Task: estimate the LDA result for MgAgSb (magnesium silver antimonide) (F4̄3m, No. 216).
Answer: volume 21.9 Å³ per atom
As measured, MgAgSb (I-4c2) has a volume of 22.27 Å³/atom (diffraction).

Task: estimate the r²SCAN result for In₂AlSb₃ (indium aluminum antimonide) (P3m1, No. 156).
Answer: volume 33.2 Å³ per atom

Q: What does rVV10 give for Ta2VN3 (P-6)?
A: The volume is 11.0 Å³ per atom.

Task: estimate the rSCAN result for HgZnTe₂ (mercury zinc telluride) (P3m1, No. 156).
Answer: volume 31.9 Å³ per atom